Simulation summary

Task: estimate the r2SCAN result for W substituting for Ti in TiNb2Ga4 (I4/mmm) (1 in 4).
Answer: a-axis length 6.478 Å, lattice parameter c 5.513 Å, mean dopant-site bond length (CN = 4) 2.709 Å and change in average atomic volume -0.648 %

Q: What does PBEsol give for a neutral sulfur antisite on the tin site in a sheet of HfSnSSe3 (24-site supercell) (remark: doubtful)?
A: The electron affinity is 5.4 eV.

Q: What does HSE06 give for a neutral carbon monovacancy (site 2 of 2) in W4C3 (I4/mmm, No. 139) (35-site supercell)?
A: The density of states within about 0.4 eV of the Fermi energy is 0.337 states/eV per atom.

Task: estimate the r2SCAN result for Li3PSe4 (I-42m, No. 121).
Answer: formation enthalpy -0.9 eV atom⁻¹

When CaGeO3 (Pnma) is measured, the volume is 10.32 Å³/atom (diffraction).
Q: What does rigid-ion Morse (force field) give for CaGeO3 (R-3)?
A: The atomic volume is 12 Å³ per atom.

Task: estimate the HSE06 result for a film, in (10-10) orientation, of Rb2NaRhBr6 (approximately 13 Å thick, indexed in the ordered unit cell, with Tl on the outermost Rb sites).
Answer: calculated minimum direct band gap 2.948 eV

Task: estimate the PBEsol+SOC result for a neutral zinc antisite on the chromium site in ScZnCrO4 (Imma, No. 74) (28-site supercell) (remark: doubtful: the moment doesn't fit the electron count, so bands are partly filled on this k-mesh).
Answer: total spin moment ms of the cell 2.475 Bohr magnetons, maximum local spin moment 2.601 Bohr magnetons and max. abs. orbital moment on a single atom 0.072 Bohr magnetons

Task: estimate the HSE06 result for a neutral calcium antisite on the gallium site (4-fold site) in Ca2Ir4Ga3Sn (P-4m2, No. 115) (30-site supercell).
Answer: density of states within about 0.4 eV of the Fermi energy 0.310 states/eV per atom

Task: estimate the HISS result for a (11-20)-oriented surface of BaPdAs (P-6m2, No. 187) (film 6.5 angstroms in thickness).
Answer: calculated E_gap 0.0 eV

Task: estimate the MACE-MPA-0 (machine-learned potential) result for BaSrAl4O8 (Imm2, No. 44).
Answer: bulk modulus 79 GPa

Q: What does PBEsol+DMFT give for tantalum at the nickel position in B2 NiMn (1 out of 16)?
A: The max. long-lived d moment (PM state) is 3.637 Bohr magnetons and the highest instantaneous on-site magnetic moment of the d electrons is 3.770 Bohr magnetons.

Q: What does MS2 give for a neutral interstitial carbon atom in Ca2PtNi3 (R-3m, No. 166) (24-site supercell)?
A: The density of states within about 0.4 eV of the Fermi energy is 0.670 states/eV per atom.

Task: estimate the r2SCAN+rVV10 result for a (100)-oriented surface of V3Rh7 (C2/m, No. 12) (film 13.3 angstroms in thickness).
Answer: vacuum work function 4.3 eV

Q: What does PBEsol give for Y3Pd2Ga3Ge (P-62m, No. 189)?
A: The density of states within about 0.2 eV of the Fermi energy is 0.360 states/eV per atom, the modulus of rigidity (Hill average) is 49.11 GPa, the Young's modulus (Voigt–Reuss–Hill average) is 126.0 GPa, the second-order elastic constant C11 is 170.4 GPa, the second-order elastic constant C12 is 64.92 GPa and the second-order elastic constant C13 is 66.61 GPa.

Q: What does MS-B86bl give for GeSiN2O (Pc)?
A: The calculated largest eigenvalue gap in the neighborhood of the Fermi level is 3.516 eV and the calculated HOMO-LUMO gap is 3.516 eV.

Q: What does rMS-RPBEl give for HfTaVC2 (R3m, No. 160)?
A: The density of states within about 0.4 eV of the Fermi energy is 0.439 states/eV per atom.